Simulation summary

We ran DFT (r2SCAN) on LaB2C [R-3m, rhombohedral] and found that its electronic density of states near the Fermi level (within about 0.4 eV) is 0.274 states/eV per atom, its Hill-averaged shear modulus GH is 104.1 GPa, its Young's modulus E in the Hill approximation is 251.1 GPa, its elastic stiffness constant C11 is 329.6 GPa, its elastic stiffness constant C12 is 56.18 GPa and its elastic stiffness constant C13 is 67.29 GPa.
We ran optB86b-vdW on Rh5CoAl6 [Cmmm, orthorhombic] and found that its electronic density of states near the Fermi level (within about 0.4 eV) is 0.356 states/eV per atom.
We ran TM on V3Te2Se2 [C2/m, monoclinic] (spin polarization neglected) and found that its electronic density of states near the Fermi level (within about 0.4 eV) is 0.787 states/eV per atom and its ΔE with respect to the FM-initialized state is 110.3 meV per V atom.
We ran DFT (PBEsol) on Fe6GeO8 [Fm-3m, cubic] (under 6 GPa pressure) and found that its electronic density of states near the Fermi level (within about 0.4 eV) is 0.817 states/eV per atom, its near-EF spin polarization is -96.68 % and its max. atomic spin moment ms is 1.915 μB.
We ran rVV10 on VNb2WSe8 [Pmm2, orthorhombic] and found that its electronic density of states near the Fermi level (within about 0.4 eV) is 0.467 states/eV per atom and its max. atomic spin moment ms is 1.164 μB.
When Mn2FeAl5 [Amm2, orthorhombic] is calculated with hybrid DFT (HSE06), the electronic density of states near the Fermi level (within about 0.4 eV) is 0.283 states/eV per atom, the near-EF spin polarization is -32.94 % and the max. atomic spin moment ms is 3.327 μB.
When V11Mn [Immm, orthorhombic] is calculated with hybrid DFT (HSE06) (remark: doubtful: it relaxed to a cell whose proportions differ from the given one's by over 8%), the electronic density of states near the Fermi level (within about 0.4 eV) is 0.848 states/eV per atom.
When ordered InP0.5As0.5 [P-3m1, trigonal] (P-3m1-type order, 25% pairs of dissimilar atoms) is calculated with SCAN, the electronic density of states near the Fermi level (within about 0.4 eV) is 0.345 states/eV per atom.
We ran DFT (r2SCAN) on Fe5Sn2Si [Cmmm] (+3% uniaxial strain along [010]) (remark: not the ground state; doubtful: it relaxed to a cell whose proportions differ from the given one's by over 8%) and found that its electronic density of states near the Fermi level (within about 0.4 eV) is 0.737 states/eV per atom, its near-EF spin polarization is -35.66 %, its max. atomic spin moment ms is 2.888 μB, its strain energy per atom is 3.343 meV atom⁻¹ and its uniaxial stress (tension positive) is 2.307 GPa.
We ran r²SCAN+SOC on Ti2NbCu12 [I4/m, tetragonal] (under 5 GPa pressure) and found that its electronic density of states near the Fermi level (within about 0.4 eV) is 0.524 states/eV per atom.
When Ir4SiGe [Pmn21] is calculated with DFT (r2SCAN), the electronic density of states near the Fermi level (within about 0.4 eV) is 0.486 states/eV per atom.
We ran DFT (r2SCAN) on MgScAu4Zn2 [R3m, rhombohedral] (R3m-type order, 50% pairs of dissimilar atoms) and found that its electronic density of states near the Fermi level (within about 0.4 eV) is 0.365 states/eV per atom and its energy measured from that of the R-3m ordering with an unlike-pair fraction of 100% is 32.24 meV atom⁻¹.
We ran rev-vdW-DF2 on C12H12Cl4AgN2 [P-1] (on the lattice of C12H12Cl4CuN2) (remark: doubtful: a missing or small moment may come from starting with too little spin, or none) and found that its electronic density of states near the Fermi level (within about 0.4 eV) is 0.085 states/eV per atom.
We ran DFT (PBEsol) on Cr2GaN [R3m, rhombohedral] (alternating spin-up and spin-down (11-20) planes) and found that its electronic density of states near the Fermi level (within about 0.4 eV) is 0.827 states/eV per atom, its max. atomic spin moment ms is 1.380 μB and its energy relative to the FM-initialized state is -24.83 meV per Cr atom. As measured, Cr2GaN (P63/mmc) has an ordered moment of 1.56 μB (for Cr, 6 K, neutron powder diffraction).
We ran SOGGA on La3Co2N6 [I4/mmm] and found that its electronic density of states near the Fermi level (within about 0.4 eV) is 0.762 states/eV per atom, its near-EF spin polarization is -17.72 % and its max. atomic spin moment ms is 0.601 μB.
We ran r²SCAN+SOC on Ti6MoCu [I4/mmm, tetragonal] and found that its electronic density of states near the Fermi level (within about 0.4 eV) is 1.194 states/eV per atom.
We ran DFT (PBEsol) on Cu4MnNiGe2S8 [Amm2, orthorhombic] and found that its electronic density of states near the Fermi level (within about 0.4 eV) is 0.412 states/eV per atom, its near-EF spin polarization is 2.23 % and its max. atomic spin moment ms is 3.982 μB.
We ran hybrid DFT (HSE06) on Pt6Co5Si [Cmmm, orthorhombic] and found that its electronic density of states near the Fermi level (within about 0.4 eV) is 0.295 states/eV per atom, its near-EF spin polarization is -26.61 % and its max. atomic spin moment ms is 2.406 μB.
When Ti8FeCo3In4 [P1, triclinic] (under 12 GPa pressure) is calculated with r²SCAN+rVV10, the electronic density of states near the Fermi level (within about 0.4 eV) is 0.812 states/eV per atom.
When TaSn3S8 [P-3m1, trigonal] is calculated with HSE06+D3(BJ), the electronic density of states near the Fermi level (within about 0.4 eV) is 0.127 states/eV per atom.
When ZrSeTe [P21/m, monoclinic] is calculated with DFT (LDA), the electronic density of states near the Fermi level (within about 0.4 eV) is 0.229 states/eV per atom.
When La2SbTe [Cmme, orthorhombic] is calculated with WC, the electronic density of states near the Fermi level (within about 0.4 eV) is 0.500 states/eV per atom.
When Fe3PtPdNi7 [Pmmm, orthorhombic] (under +1.8% shear between [010] and [001]) is calculated with DFT (r2SCAN), the electronic density of states near the Fermi level (within about 0.4 eV) is 0.688 states/eV per atom, the near-EF spin polarization is -55.48 %, the max. atomic spin moment ms is 3.291 μB, the strain energy per atom is 1.624 meV atom⁻¹ and the shear component of the stress tensor is 2.429 GPa.
We ran DFT (PBEsol) on Ag7Cu2Sn3 [P3m1, trigonal] and found that its electronic density of states near the Fermi level (within about 0.4 eV) is 0.322 states/eV per atom.